Calculated properties

compound	symmetry	system	method	remark	result	experiment
SrMg₄Ge₃	P4/mmm	neutral vacant Ge site (8-fold site), supercell of 32 atoms	OFR2	-	density of states within about 0.4 eV of the Fermi energy 0.247 states/eV per atom	-
A15 Mo3Ge	Pm-3n	Nb substituting for Ge, 25% Nb	DFT-PBEsol	-	density of states within about 0.4 eV of the Fermi energy 0.580 states/eV per atom	-
Ta5In	C2/m	-	r²SCAN+SOC	-	density of states within about 0.4 eV of the Fermi energy 0.821 states/eV per atom	-
Fe₂CoNi₃	Cmmm	neutral vacant Co site, supercell of 36 atoms	DFT-r2SCAN	-	density of states within about 0.4 eV of the Fermi energy 0.573 states/eV per atom; spin polarization ratio near the Fermi energy -54.99 %; total magnetization of the cell 56.86 Bohr magnetons; maximum local spin moment 3.143 Bohr magnetons	-
Ti₂NiSi₂	P4/mbm	-	DFT-HSE06	-	density of states within about 0.4 eV of the Fermi energy 0.367 states/eV per atom; Hill-averaged shear modulus GH 113.5 GPa; Young's modulus E in the Hill approximation 280.5 GPa; elastic tensor component C11 308.8 GPa; elastic tensor component C12 97.62 GPa; elastic tensor component C13 129.1 GPa	-
fluorite-type NiSi₂	-	Ni-site Bi, 1-in-16 replacement	SOGGA11	-	density of states within about 0.4 eV of the Fermi energy 0.407 states/eV per atom	-
FeCo₄Ni₃B₄	Amm2	-	DFT-HSE06	-	density of states within about 0.4 eV of the Fermi energy 0.254 states/eV per atom; spin polarization ratio near the Fermi energy -21.95 %; maximum local spin moment 3.075 Bohr magnetons	-
Pd₃Au₄AgSn₈	P3̄m1	Sn-site Ga (site 4 of 4), 1-in-24 replacement	DFT-r2SCAN	-	density of states within about 0.4 eV of the Fermi energy 0.355 states/eV per atom	-
Ti₂W₅	R3̄m	W-site Ta (next to 6 Ti and 8 W), dopant: Ta, 20%	HSEsol	-	density of states within about 0.4 eV of the Fermi energy 0.756 states/eV per atom	-
NbAu₄Ag	P4/mmm	neutral vacant Ag site, supercell of 24 atoms	SCAN	-	density of states within about 0.4 eV of the Fermi energy 0.468 states/eV per atom	-
NbVP	P31m	Mn substituting for V, 1 in 9	HSEsol+SOC	-	density of states within about 0.4 eV of the Fermi energy 0.344 states/eV per atom	-
B20-type MnGe	-	-	DFT-PBEsol	-	density of states within about 0.4 eV of the Fermi energy 0.694 states/eV per atom; spin polarization ratio near the Fermi energy -3.49 %; maximum local spin moment 1.974 Bohr magnetons	ordered moment 1.81 μB (B20, for Mn, neutron powder diffraction)
Mg2AgGeTe4	I-42m	Ga substituting for Ge, 1 in 5	DFT-HSE06	-	density of states within about 0.4 eV of the Fermi energy 0.243 states/eV per atom	-
ZrTe2	P63mc	Sb substituting for Te (site 2 of 2), 1 in 16	DFT-r2SCAN	doubtful: the average over energy may be far from the value at the Fermi level itself, and can even change the other way	density of states within about 0.4 eV of the Fermi energy 0.270 states/eV per atom	-
HfCo8	I4/mmm	Ir substituting for Co (next to 10 Co and 2 Hf), 1 in 24	DFT-r2SCAN	-	density of states within about 0.4 eV of the Fermi energy 0.815 states/eV per atom; spin polarization ratio near the Fermi energy -66.96 %; total magnetization of the cell 37.28 Bohr magnetons; maximum local spin moment 1.862 Bohr magnetons	-
cubic Laves phase TiCr₂	-	Ti-site Rh, 1-in-8 replacement	r²SCAN+rVV10	-	density of states within about 0.4 eV of the Fermi energy 0.801 states/eV per atom	-
Ta₁₂Ag₂Ir₁₃	C2	widely separated impurity pair	DFT-PBEsol	-	density of states within about 0.4 eV of the Fermi energy 0.639 states/eV per atom	-
Cu3Au-type PdCu₃	-	-	WC	-	density of states within about 0.4 eV of the Fermi energy 0.409 states/eV per atom	-
Ca2RuCuZn6	C2/m	-	AM05	-	density of states within about 0.4 eV of the Fermi energy 0.435 states/eV per atom	-
Nb₈ReN₉	R3m	widely separated impurity pair	vdW-DF2	-	density of states within about 0.4 eV of the Fermi energy 0.311 states/eV per atom	-
Sr₂PdZn₃Ga₄	C222	-	DFT-PBEsol	-	density of states within about 0.4 eV of the Fermi energy 0.422 states/eV per atom	-
Co2C	Pnnm	Sn substituting for Co, 1 in 16	DFT-PBEsol	-	density of states within about 0.4 eV of the Fermi energy 0.824 states/eV per atom	-
Ta₄SiC₂	Cmcm	neutral interstitial H, supercell of 42 atoms	DFT-r2SCAN	-	density of states within about 0.4 eV of the Fermi energy 0.353 states/eV per atom	-
TaCrGaC	P6̄m2	-	DFT-HSE06	-	density of states within about 0.4 eV of the Fermi energy 0.286 states/eV per atom; spin polarization ratio near the Fermi energy 38.33 %; maximum local spin moment 2.308 Bohr magnetons	-